ErSmFe17 [R3m, rhombohedral]; DFT-PBE; atomic volume: 13.5 Å3/atom
Mg6CdZnSe8 [Cmmm, orthorhombic], biaxial ε∥ = -0.5%, (100) plane; DFT (LDA); atomic volume: 19.6 Å3/atom
WSSe, two-dimensional structure; DFT-PBE (remark: doubtful); E_vac − EF: 4.81 eV
GeSSe [C2, monoclinic], ordered, space group C2; HSE06+D3(BJ); calculated band gap: 2.65 eV
Ba3Sn2O7 [I4/mmm, tetragonal]; PET-OMat-S (machine-learned potential); C44: 51.49 GPa
L12 TiPd3 [Pm-3m]; DFT-PBEsol; atomic volume: 14.4 Å3/atom; vs expt.: volume 13.94 Å³/atom (diffraction)
BaAgAs [P63/mmc, hexagonal], biaxial ε∥ = +1.5%, (10-10) plane; MACE-MPA-0 (machine-learned potential); strain energy: 3.193 meV/atom; average in-plane stress (tensile positive): 1.172 GPa
MgZnSiO4 [Imma, orthorhombic]; SevenNet-0 (machine-learned potential); formation enthalpy: -2.37 eV atom⁻¹
Au9Ag2PdIn3 [P3m1, trigonal]; DFT-PBEsol; D(E) averaged from about 0.4 eV below to about 0.4 eV above EF: 0.343 states/eV per atom
HfZrSe3Te [P3m1, trigonal]; r2SCAN+D3(BJ); atomic volume: 26.6 Å3/atom
Ba2ZrPbO6 [Fm-3m, cubic]; PET-OMat-S (machine-learned potential); atomic volume: 15.7 Å3/atom
TiSnSe4, two-dimensional structure, +2% equibiaxial in-plane strain; DFT-PBE; strain energy: 6.003 meV/atom; mean normal membrane stress (tension positive): 1.315 N/m
tetragonal silver indium sulfide; DFT-PBEsol (remark: without LO-TO splitting); top zone-centre optical mode: 312 1/cm
Rh2Ni3Al10 [P4/mmm, tetragonal]; revPBE; D(E) averaged from about 0.4 eV below to about 0.4 eV above EF: 0.415 states/eV per atom
TiZrC2 [P4/mmm, tetragonal]; DFT-r2SCAN; formation enthalpy: -0.95 eV atom⁻¹
BiSbTe3 [P2/m, monoclinic]; vdW-DF-cx; atomic volume: 33.5 Å3/atom